Simulation summary

| compound | symmetry | case | functional | calculated band-gap energy [eV] | observed |
|---|---|---|---|---|---|
| 3R-molybdenum diselenide | - | -1.2% biaxial strain in the (0001) plane | DFT (LDA) | 0.8 | MoSe2 (R3m): optical gap 1.54 eV (nanostructure, 1 layer, photoluminescence) |
| Ta2CuPdAl2 | C2/m | - | PBEsol+DMFT | 0.0 | - |
| RbAgCdTe2 | I-4m2 | on the lattice of RbNaCdTe2 | mBEEF | 1.2 | - |
| CoSi2 | P4/mmm | - | DFT-HSE06 | 0.0 | - |
| ruthenium dinitride | Pnnm | - | LDA (VWN) | 0.0 | - |
| Ag2HgSnS3Se | Cm | -2% uniaxial strain along [010] | PBE0-1/3 | 2.0 | - |
| InAsS3 | C2/m | on the lattice of InSbS3 | r2SCAN+D3(BJ) | 1.2 | - |
| ordered Ga0.2Al0.8As | I-4 | - | DFT-HSE06 | 2.1 | - |
| HfV5 | Cmmm | - | BLYP | 0.0 | - |
| ordered Sn0.5Si0.25Ge0.25Se2 | P-1 | - | TPSSh | 0.6 | - |
| Sr2ZnTe2F2 | P-4m2 | - | evGW@r2SCAN | 3.6 | - |
| CoAuBi3 | P2_1/m | - | DFT-HSE06 | 0.0 | - |
| RbAgPbF6 | P312 | on the lattice of CsAgPbF6 | DD-r2SCANH+SOC | 6.5 | - |
| FeNi3Al4 | P4/mmm | +2.4% biaxial strain in the (100) plane, other dimensions held | DFT-HSE06 | 0.0 | - |
| LiNbO3-type lithium tantalate | - | - | r2SCANh | 5.2 | band gap 4.53 eV (powder, diffuse reflectance) |
| RbAsCl3F | P1 | -4.5% biaxial strain in the (001) plane, other dimensions held | DFT-PBEsol | 3.4 | - |